Simulation summary

At the SevenNet-0+D3(BJ) (machine-learned potential) level, a neutral missing C atom in antiperovskite Y3TlC (40-site supercell, all Δμ = 0 relative to the elemental phases) shows a defect formation energy of 1.9 eV. At the LDA level, C16 Zr2Ni(1 0 1) (t_film = 10.0 Å) shows a density of states within about 0.2 eV of the Fermi level of 1.174 states/eV per atom. At the HSE06@PBE level, ZnSiN2 [R3m] shows a theoretical widest gap near the Fermi level of 2.209 eV and a theoretical gap between filled and empty levels of 2.209 eV. According to PBEsol, a N substitutional on O (site 2 of 2) in SrTiO3 [P4/mmm] (+1% equibiaxial strain parallel to (001), N doping level 8.33%) has a theoretical widest gap near the Fermi level of 1.265 eV and a theoretical gap between filled and empty levels of 0.000 eV. When undoped SrTiO3 (cubic perovskite, Pm-3m) is measured, the band gap is 3.2 eV. According to PBE, a 2D sheet of NbWS4 [Cm] (2-layer slab) has a work function of 5.9 eV. According to PBEsol, Sc2YAl2N5 [R-3m] has a lattice constant a of 3.123 Å and a lattice constant c of 37.80 Å. At the PBE level, a 2D sheet of ZrPtSb2Br2 [Pm] (2-layer slab) (remark: doubtful: the cells may differ in a second way, such as a distortion that only some of them made, so their differences needn't come from the stated change) shows a work function of 4.7 eV. At the r2SCAN level, a 2D sheet of VCrCl6 shows a work function of 6.2 eV. At the PBEsol level, the (110) surface of thortveitite-type Mg2As2O7 [C2/m] (5.1 Å film) shows a theoretical band gap of 3.4 eV. According to PET-OMat-S (machine-learned potential), ZrS [P63/mmc] has a volume of 18 Å³ per atom. As measured, ZrS (P4/nmm) has a volume of 19.88 Å³/atom (diffraction). According to WC, InGaSc2Al2N6 [Cm] (remark: doubtful: it includes the strain energy of another functional's geometry) has an energy of formation of -1.1 eV per atom. At the WC level, AgAl(11-20) [P-6m2] (t_film = 8.8 Å) (remark: doubtful: it includes the strain energy of another functional's geometry) shows a surface energy of 1.2 J/m². According to PBE, hawleyite (CdS) has a theoretical band gap of 1.1 eV. Measurements on it find a band gap of 2.42 eV (sphalerite, 298 K). According to PBEsol, NbMo(1 0 0) [Cmmm] (t_film = 4.8 Å) has a mean distance to the nearest neighbour of 2.648 Å, a distance between the film's outermost nuclei of 2.928 Å and a shortest distance between two atoms of 2.627 Å. At the PBEsol level, WSiC2 [P6_3mc] shows a lowest optical phonon at the zone centre (negative if imaginary) of 49.63 cm⁻¹. At the PBE level, a S substitutional on N in ScAlN2 [R-3m] (1 out of 14) (remark: doubtful: it includes the strain energy of another functional's geometry) shows a substitution energy of 2.3 eV. According to MACE-MPA-0+D3(BJ) (machine-learned potential), AlSb(1 1 0) (t_film = 10.8 Å) has a surface energy of 0.7 J/m². According to PBE, the (11-20) surface of InGaNAs [R3m] (5.6 Å film) (remark: doubtful: the cell's symmetry or starting geometry may have kept it from a lower structure) has a surface energy of 0.1 J/m². According to PET-OMAD-S (machine-learned potential), Ru2GaP [P2_1] has a bulk modulus of 182 GPa. At the PET-OMAD-S (machine-learned potential) level, Ti2AlC MAX phase(11-20) [P6_3/mmc] (t_film = 6.1 Å) shows a surface energy of 2.5 J/m². According to PBEsol, the (10-10) surface of wurtzite BeO [P63mc] (9.3 Å film) has a surface energy of 1.5 J/m². According to HSE06@PBE, AlBNP(11-20) [P3m1] (t_film = 7.9 Å) has an electron affinity of 3.2 eV. At the PBEsol level, a Si substitutional on Ga (site 1 of 3) in InGa3O6 [Cm] (with 16.7% silicon) shows a lattice constant a of 11.66 Å, a lattice constant b of 3.111 Å, a lattice constant c of 6.720 Å, a mean distance from the doped site to its 6 nearest neighbours of 1.832 Å and a change in volume per atom of -1.256 %. At the PBE level, Pd substituting for Ni in La7Ni3 [P63mc] (16.7% Pd) shows a lattice constant a of 10.15 Å, a lattice constant c of 6.505 Å, a mean distance from the doped site to its 6 nearest neighbours of 3.029 Å and a change in volume per atom of 1.383 %.